Calculated properties

Calculations on a substitutional O impurity at the N site (site 3 of 8) in gallium aluminum nitride Ga5Al3N8 in R3m, rhombohedral (x_O = 4.17%) with r²SCAN yield a lattice parameter along the a axis of 3.152 angstrom, a length of lattice vector c of 61.80 angstrom, a ⟨d_NN⟩ (dopant site, 4-fold coordination) of 1.995 angstrom and a change in average atomic volume of 0.544 %.
With r²SCAN+rVV10, we obtain for B1 lead monosulfide a lattice parameter along the a axis of 5.946 angstrom. Experimentally, it has a = 5.935 Å (rock salt, 300 K).
With r²SCAN, we obtain for corundum-type divanadium trioxide a lattice parameter along the a axis of 4.981 angstrom, a length of lattice vector c of 14.04 angstrom, a mass density of 4.949 g/cc, an avg. NN distance r_NN of 1.973 angstrom and an average distance d_avg from V to the 6 nearest atoms of 2.021 angstrom. Experimentally, it has a = 4.952, c = 14.002 Å (diffraction) and a density of 4.843 g/cm³ (corundum).
With GGA-PBEsol, we obtain for a substitutional Ir impurity at the Pt site in L10 CoPt in P4/mmm, tetragonal (x_Ir = 12.5%) a lattice parameter along the a axis of 2.657 angstrom, a length of lattice vector c of 3.654 angstrom, a ⟨d_NN⟩ (dopant site, 12-fold coordination) of 2.616 angstrom and a change in average atomic volume of -0.362 %.